{"compound": "cubic SrTiO3", "space_group": "Pm-3m", "system": "-0.75% biaxial strain in the (001) plane", "measured": "unstrained SrTiO3 (Pm-3m): volume = 11.91 Å³/atom (diffraction)", "method": "PET-MAD-S 1.6 (machine-learned potential)", "volume [Å³/atom]": 11.8}
{"compound": "Se", "space_group": "P3121", "measured": "volume = 27.10 Å³/atom (diffraction)", "method": "PET-OMat-S+D3(BJ) (machine-learned potential)", "volume [Å³/atom]": 25.3}